zirconium(IV) chloride (ZrCl$_{4}$) (space group C2/c); HSE06; calculated min. direct gap 4.802 eV
Tl2MoO6 (space group P-31m); PET-OMat-S (machine-learned potential) (remark: without LO-TO splitting); highest-frequency Γ mode without LO–TO splitting 710 cm⁻¹
tantalum monocarbide (TaC) (space group P3m1); rSCAN; density of states within about 0.2 eV of the Fermi energy 0.480 states/eV per atom
silicon (Si) (space group Ia-3), biaxial ε$_{∥}$ = +2%, (001) plane; GGA-PBE; theoretical density 2.453 g/cm^3; mean nearest-neighbour (NN) spacing 2.347 Å; d$_{min}$(Si–first shell) 2.347 Å; maximum first-shell bond length around silicon 2.433 Å; strain perpendicular to the (001) plane -1.033 % [experimental value: Si (Si-III (gamma), cubic, Ia-3): density 2.559 g/cm³ (metastable, after pressure release)]
AlSb (space group Cmcm); GGA-PBE (remark: without LO-TO splitting); highest-frequency Γ mode without LO–TO splitting 242 cm⁻¹ [experimental value: AlSb (F-43m): highest zone-centre phonon 319 cm⁻¹ (infrared reststrahlen reflectivity)]
Li$_{2}$NaF$_{3}$ (space group P2$_{1}$/m); LAK (remark: doubtful: it includes the strain energy of another functional's geometry); heat of formation -3.17 eV atom⁻¹
Zn$_{2}$HfSr (space group P4/mmm), +2% [001] uniaxial strain, lateral dimensions fixed; GGA-PBE; density of states within about 0.2 eV of the Fermi energy 0.605 states/eV per atom; strain-induced change in total energy 2.032 meV/atom; σ$_{uniaxial}$ (tensile > 0) 1.641 GPa
SnSiO4 (space group Cmmm), on the lattice of GeSiO4; SevenNet-l3i5+D3(BJ) (machine-learned potential); lowest ω$_{opt}$(Γ) (< 0 if imaginary) -135.8 cm⁻¹
tungsten diselenide (WSe$_{2}$), 2D sheet, with the lattice vectors of TiSe$_{2}$; rev-vdW-DF2; work function Φ 4.65 eV
FeB-type TiSi (space group Pnma), +2.25% biaxial strain in the (001) plane; LDA; calculated energy band gap 0.00 eV [experimental value: unstrained TiSi (Pnma): band gap 0 eV (metallic, no gap)]
ordered GaTe$_{0.5}$S$_{0.5}$ (space group R-3m); GGA-PBE; cell volume per atom 22.0 Å³ per atom
Zn$_{5}$Mg$_{2}$O$_{7}$ (space group Cm), (001)-plane biaxial strain: +2.4%, cell clamped out of plane; GGA-PBEsol; electron band mass 0.19 m_0